Compound, Space group, Case, experiment, Theory, Remark, Result
La1 O6 Sc2 Y1, P-3m1, -, -, GGA-PBE, -, average volume per atom 14.5 Å³/atom
B20 CoGe, P2_13, -, -, r²SCAN, -, average volume per atom 12.0 Å³/atom
WP, P-6m2, "+3% biaxial strain in the (0001) plane, other dimensions held", -, GGA-PBEsol, -, average nearest-neighbor distance ⟨d_NN⟩ 2.490 Å; minimum first-shell distance around P 2.490 Å; maximum first-shell bond length around phosphorus 2.490 Å
Hg1 Pb4 Pt1, I422, -, -, revTPSS, -, DOS within ~0.2 eV of E_F 0.385 states/eV per atom
S1 Se1 Zr1, I2_12_12_1, -, -, GGA-PBE, -, formation energy -1.15 eV per atom
Al1 As1 B1 N1, P-6m2, -, -, r²SCAN+D3(BJ), -, effective mass of electrons 0.19 m0
O4 Sc1 Ta1, C2/c, -, -, revPBE, -, computed energy gap 3.76 eV
Cd4HfSnO8, P2/m, at 7.5 GPa, -, GGA-PBE, -, computed min. direct gap 1.061 eV
GeSi2, P3m1, -2% uniaxial strain along [0001], -, GGA-PBEsol, -, average volume per atom 20.7 Å³/atom
ordered ZnSe0.5Te0.5, P2, -, -, Stillinger-Weber (force field), doubtful: it relaxed to a cell whose proportions differ from the given one's by over 8%, average volume per atom 24.3 Å³/atom
SrO, Fm-3m, on the lattice of BaO, "unstrained SrO (phase not stated): band gap 5.7 eV (indirect, approximate)", HSE06@PBE, -, computed energy gap 3.81 eV
Ca3 H2 I4, I4/mmm, -, -, GGA-PBEsol, -, average volume per atom 37.7 Å³/atom
Ag1 Al1 Co1, P3m1, (0001)-plane biaxial strain: +0.8%, -, CHGNet 0.3.0 (machine-learned potential), -, average volume per atom 14.7 Å³/atom
ordered Mg0.5Zn0.5Al2O4, F-43m, (001)-plane biaxial strain: +1.5%, -, GGA-PBE, -, computed min. direct gap 4.168 eV
Co1 Fe2 Ni1, Cm, at p = 2.5 GPa, -, GGA-PBE, -, unit-cell edge length a 8.355 Å; unit-cell edge length b 2.493 Å; unit cell dimension c 4.360 Å; density 8.502 g/cc; average nearest-neighbor distance ⟨d_NN⟩ 2.472 Å; minimum first-shell distance around Ni 2.485 Å
ordered W0.25Mo0.75Te2, Pmm2, "under biaxial strain of +1.6% in the (010) plane, other dimensions fixed", -, rev-vdW-DF2, -, average nearest-neighbor distance ⟨d_NN⟩ 2.744 Å; minimum first-shell distance around Mo 2.743 Å; maximum first-shell bond length around molybdenum 2.746 Å
C2 Cr2 Nb1 Ti1, P4mm, -, -, GGA-PBE, doubtful: it includes the strain energy of another functional's geometry, formation energy -0.51 eV per atom
Co1 F6 Mg1 Rb2, P4/mmm, -, -, PBE+U, -, formation energy -3.08 eV per atom
Li3 O4 Sb1, I4/mmm, (001)-plane biaxial strain: +1.6%, -, HSEsol, -, computed min. direct gap 3.753 eV
F2 Ni2 O5 Sr3, I4/mmm, -, -, r²SCAN, -, maximum spin magnetic moment on a single atom 1.090 μB
Al1 In1 N4 Sc1 Y1, Cm, uniaxial strain ε = +1.2% along [001], -, r²SCAN, -, effective mass of electrons 0.46 m0
Al2 Mn1 Ni3, I4/mmm, "I4/mmm configuration, 56% heteroatomic pairs", -, MACE-MPA-0 (machine-learned potential), -, average volume per atom 12.2 Å³/atom
rocksalt KBr, -, at p = 1 GPa, "KBr (NaCl structure, Fm-3m) at ambient pressure: band gap 7.5 eV (approximate value)", GGA-PBE, -, computed energy gap 4.58 eV
TaP, I41md, -4.5% uniaxial strain along [100], "unstrained TaP (non-centrosymmetric body-centred tetragonal (NbAs type), I41md): highest zone-centre phonon 410.9 cm⁻¹ (single crystal, 300 K, polarized micro-Raman)", GGA-PBE, without LO-TO splitting, highest-frequency Γ mode without LO–TO splitting 407 1/cm
Al3 B1 P3 Sb1, P3m1, -, -, GGA-PBE, doubtful: it includes the strain energy of another functional's geometry, formation energy -0.12 eV per atom
ordered SrHf0.5Ti0.5O3, I4/m, at the lattice parameters of Sr2HfZrO6, -, GGA-PBE, -, average nearest-neighbor distance ⟨d_NN⟩ 2.181 Å; average distance from the Ti site to its 6 nearest neighbors 2.029 Å
CoPdSi2, P4/mmm, -, -, PET-OMat-S (machine-learned potential), -, lowest ω_opt(Γ) (< 0 if imaginary) 36.34 1/cm
ordered NiGe0.5Si0.5, P2_1/m, -, -, RPBE, -, DOS within ~0.2 eV of E_F 0.333 states/eV per atom
MoCrB8, C2/m, -, -, GGA-PBE, -, DOS within ~0.2 eV of E_F 0.107 states/eV per atom
Al1 B1 In2 Sb4, P-4m2, -, -, GGA-PBE, -, formation energy 0.16 eV per atom
K2Co3O4, C2/c, -, -, PBE+U, -, net magnetic moment μ 0.00 μB/atom
HgMnS2, Cm, -0.8% biaxial strain in the (001) plane, -, MACE-MPA-0 (machine-learned potential), -, total energy per atom referenced to zero strain 0.717 meV/atom; average of the two in-plane principal stresses (tension taken as positive) -0.584 GPa